Measurements on C14H16Ag2N6O8 (P-1) find a = 8.076, b = 8.084, c = 8.808 Å (153 K, on the paper's own axes).
Task: estimate the r2SCAN+D3(BJ) result for C14H16Ag2N6O8 (P-1).
Answer: unit cell dimension b 7.982 Å, c lattice constant 8.785 Å, calculated density 2.257 g/cm^3, mean nearest-neighbor separation 1.196 Å, shortest bond length from N to its first coordination sphere 1.246 Å and largest N–ligand distance in the first coordination shell 1.379 Å

Q: What does r2SCAN+D3(BJ) give for C8H8Fe2N8O4S2 (P-1) (at 0.5 GPa) (remark: doubtful)?
A: The unit cell dimension b is 7.384 Å and the c lattice constant is 8.560 Å.

Task: estimate the DFT (r2SCAN) result for Ca2RhZnO6 (C2/m) (at 10 GPa) (remark: doubtful: two programs disagree under PBEsol).
Answer: unit cell dimension b 5.318 Å

In experiments on C36H22Br3N10 (P-1), b = 7.747 Å (single crystal, 293 K, single-crystal X-ray diffraction, on the paper's own axes).
Q: What does r2SCAN+D3(BJ) give for triclinic C₃₆H₂₂Br₃N₁₀ (No. 2) (at 0.5 GPa)?
A: The unit cell dimension b is 7.545 Å, the c lattice constant is 17.12 Å, the calculated density is 1.725 g/cm^3, the mean nearest-neighbor separation is 1.196 Å, the shortest bond length from N to its first coordination sphere is 1.159 Å and the largest N–ligand distance in the first coordination shell is 1.469 Å.

Experimentally, N2 (solid) at ambient pressure has a density of 1.026 g/cm³ (solid).
Task: estimate the r2SCAN+D3(BJ) result for monoclinic N (No. 4) (at 3 GPa).
Answer: unit cell dimension b 6.026 Å, calculated density 1.565 g/cm^3, shortest bond length from N to its first coordination sphere 1.106 Å, largest N–ligand distance in the first coordination shell 1.106 Å and relative volume variation -23.50 %

As measured, C10H6O6 (C2/c) has a = 13.226, b = 6.747, c = 10.358 Å (296 K, X-ray diffraction, on the paper's own axes).
Task: estimate the r2SCAN+D3(BJ) result for monoclinic C₁₀H₆O₆ (No. 15) (at 1.5 GPa) (remark: doubtful: two programs disagree under rVV10).
Answer: unit cell dimension b 6.482 Å, c lattice constant 9.894 Å, shortest bond length from H to its first coordination sphere 1.013 Å and relative volume variation -7.844 %

Task: estimate the r2SCAN+D3(BJ) result for SrLi4P2 (Cmmm) (remark: doubtful).
Answer: unit cell dimension b 14.87 Å

When F6NO2Sb (Cmmm) is measured, a = 6.812, b = 7.352, c = 5.566 Å (150 K, X-ray diffraction, on the paper's own axes).
Task: estimate the HSE06+D3 result for orthorhombic F₆NO₂Sb (No. 65) (at 2 GPa) (remark: doubtful: two programs disagree under rev-vdW-DF2).
Answer: unit cell dimension b 6.762 Å and relative volume variation -10.42 %

Task: estimate the r2SCAN+D3(BJ) result for C4H8N3O4As (P1) (remark: doubtful).
Answer: unit cell dimension b 6.389 Å

Task: estimate the DFT (r2SCAN) result for orthorhombic MgPd₂Zr (No. 65) (remark: doubtful).
Answer: unit cell dimension b 13.57 Å and c lattice constant 3.051 Å

In the lab, C8H6S2 (P21/c) shows a = 7.734, b = 5.729, c = 8.933 Å (single crystal, 133 K, single-crystal X-ray diffraction, on the paper's own axes).
Q: What does r2SCAN+D3(BJ) give for monoclinic C₈H₆S₂ (No. 14)?
A: The unit cell dimension b is 5.797 Å, the calculated density is 1.509 g/cm^3, the mean nearest-neighbor separation is 1.197 Å, the conventional-cell β is 108.5 deg, the shortest bond length from C to its first coordination sphere is 1.078 Å and the largest C–ligand distance in the first coordination shell is 1.438 Å.

Q: What does HSE06+D3 give for triclinic C₆H₅NO₂ (No. 2) (at 1 GPa) (remark: doubtful: two programs disagree under rVV10)?
A: The unit cell dimension b is 6.952 Å, the c lattice constant is 7.265 Å, the largest C–ligand distance in the first coordination shell is 1.493 Å and the relative volume variation is -6.311 %.

Q: What does r2SCAN+D3(BJ) give for triclinic C₁₀H₃₄N₄Rb₂O₂₂P₄ (No. 2) (remark: doubtful)?
A: The unit cell dimension b is 6.944 Å.

When C2H4N4 (P21/c) is measured, a = 3.787, b = 12.409, c = 9.118 Å (single crystal, 200 K, single-crystal X-ray diffraction, on the paper's own axes).
Task: estimate the r2SCAN+D3(BJ) result for monoclinic C₂H₄N₄ (No. 14) (at 1.5 GPa).
Answer: unit cell dimension b 11.81 Å, c lattice constant 9.157 Å, calculated density 1.480 g/cm^3, mean nearest-neighbor separation 1.111 Å, shortest bond length from H to its first coordination sphere 1.026 Å and largest H–ligand distance in the first coordination shell 1.040 Å

Experimentally, C7H5NO5 (P-1) has a = 5.123, b = 8.776, c = 9.268 Å (120 K, X-ray diffraction, on the paper's own axes).
Q: What does HSE06+D3 give for triclinic C₇H₅NO₅ (No. 2) (+1.6% biaxial strain in the (100) plane)?
A: The unit cell dimension b is 8.937 Å, the c lattice constant is 9.444 Å, the calculated density is 1.692 g/cm^3, the mean nearest-neighbor separation is 1.151 Å, the shortest bond length from C to its first coordination sphere is 1.078 Å and the largest C–ligand distance in the first coordination shell is 1.464 Å.

In experiments on C3H20Cl2N2O5Pt (P-1), a = 6.197, b = 8.163, c = 12.978 Å (single crystal, 150 K, single-crystal X-ray diffraction, on the paper's own axes).
Q: What does r2SCAN+D3(BJ) give for triclinic C₃H₂₀Cl₂N₂O₅Pt (No. 2) (at 0.5 GPa) (remark: doubtful: two programs disagree under rVV10)?
A: The unit cell dimension b is 7.522 Å.

Task: estimate the HSE06+D3 result for orthorhombic CH₄N₂O (No. 62).
Answer: unit cell dimension b 7.111 Å, c lattice constant 4.864 Å, calculated density 1.524 g/cm^3, mean nearest-neighbor separation 1.074 Å, shortest bond length from C to its first coordination sphere 1.259 Å and largest C–ligand distance in the first coordination shell 1.345 Å

Q: What does r2SCAN+D3(BJ) give for monoclinic AgAuBr₄ (No. 12) (remark: doubtful: two programs disagree under rev-vdW-DF2)?
A: The unit cell dimension b is 6.910 Å.

Task: estimate the DFT (PBEsol) result for orthorhombic Cu₂PbS₂Te (No. 44) (remark: doubtful).
Answer: unit cell dimension b 13.44 Å and c lattice constant 5.236 Å

Q: What does DFT (r2SCAN) give for orthorhombic ordered LaAu₂ZnAl₀.₅Ga₀.₅ (No. 21)?
A: The unit cell dimension b is 11.05 Å, the calculated density is 10.23 g/cm^3, the mean nearest-neighbor separation is 2.725 Å and the largest La–ligand distance in the first coordination shell is 3.526 Å.

Q: What does r2SCAN+rVV10 give for orthorhombic AuBiZn (No. 63) (remark: doubtful: two programs disagree under rev-vdW-DF2)?
A: The unit cell dimension b is 19.21 Å.

Q: What does HSE06+D3 give for monoclinic FeO₄ (No. 15) (at 1.5 GPa) (remark: doubtful: two programs disagree under rev-vdW-DF2)?
A: The unit cell dimension b is 4.198 Å, the c lattice constant is 8.023 Å, the mean nearest-neighbor separation is 1.571 Å and the average distance from the Fe site to its 4 nearest neighbors is 1.571 Å.

When C10H18Br2N4S2Sn (P-1) is measured, a = 8.641, b = 7.236, c = 7.337 Å (293 K, X-ray diffraction, on the paper's own axes).
Task: estimate the r2SCAN+D3(BJ) result for triclinic C₁₀H₁₈Br₂N₄S₂Sn (No. 2) (+1.2% uniaxial strain along [010]).
Answer: unit cell dimension b 7.339 Å and mean nearest-neighbor separation 1.216 Å

Task: estimate the DFT (PBEsol) result for Ca3Mn2N4 (C2/m) (no spin).
Answer: unit cell dimension b 3.298 Å, calculated density 4.149 g/cm^3 and mean nearest-neighbor separation 1.990 Å